DFT results

TaNiAl2 (space group I-4m2) (-1.5% uniaxial strain along [001]) was studied in PBE, where its ⟨ε⊥⟩ equals 0.489 %. ordered TiPtGe0.6Si0.4 (space group R3m, rhombohedral) was studied in PBEsol, where its hole effective mass (harmonic mean over directions) equals 0.698 mₑ. Within LDA, lithium gallate (space group P4/mmm, tetragonal) is found to have a minimum optical phonon frequency ω_min at the Γ point (imaginary modes negative) of 146.5 cm^-1. ScGaO3 (space group Cm, monoclinic) was studied in r2SCAN, where its CBM effective mass equals 0.47 mₑ. ZrTiNbN3 (space group I4mm, tetragonal) was studied in PET-OMat-S (machine-learned potential), where its bulk modulus B0 equals 247 GPa. ordered AlP0.5Sb0.5 (space group R3m, rhombohedral) ((0001) biaxial strain, ε = +1%) was studied in AM05, where its minimum optical phonon frequency ω_min at the Γ point (imaginary modes negative) equals 72.71 cm^-1. ordered In0.2Ga0.4Al0.4N (space group R3m, rhombohedral) ((11-20) biaxial strain, ε = -1.6%) was studied in r2SCAN, where its CBM effective mass equals 0.22 mₑ. Within PBEsol, ordered RbAuI2.5Cl0.5 (space group Cm, monoclinic) ((100) biaxial strain, ε = -3%) is found to have a computed bandgap of 0.20 eV. Within PET-OMat-S (machine-learned potential), LaIr3GeSi (space group P-6m2, hexagonal) is found to have a cell volume per atom of 17.6 Å³ per atom. ordered HfS0.5Se1.5 (space group P3m1, trigonal) was studied in LDA, where its formation energy equals -1.42 eV per atom. Li3BiFe2O6 (space group C2/m, monoclinic) was studied in PBE+U, where its formation energy equals -1.84 eV per atom. SnNiPF (space group P4/mmm) was studied in PBE, where its formation energy equals -0.47 eV per atom. Rb4MoS4 (space group P-43m, cubic) was studied in PET-OMat-S (machine-learned potential), where its minimum optical phonon frequency ω_min at the Γ point (imaginary modes negative) equals 37.20 cm^-1. LiNbO3-type TiFeO3 ((0001) biaxial strain, ε = +2.25%) was studied in PBEsol, where its largest local magnetic moment (spin contribution) equals 3.613 μB, its strain energy Es equals 9.994 meV per atom and its average in-plane normal stress (+ tensile, − compressive) equals 7.162 GPa. Experimentally, unstrained TiFeO3 (ilmenite, R-3) has an ordered moment of 4 μB (for Fe). Within PET-OMat-S (machine-learned potential), ErSc (space group P-6m2) is found to have a cell volume per atom of 27.7 Å³ per atom. thallium indium disulfide-II was studied in r2SCAN, where its computed bandgap equals 0.77 eV. As measured, TlInS2 (monoclinic layered, C2/c) has a band gap of 2.23 eV (300 K, optical measurements).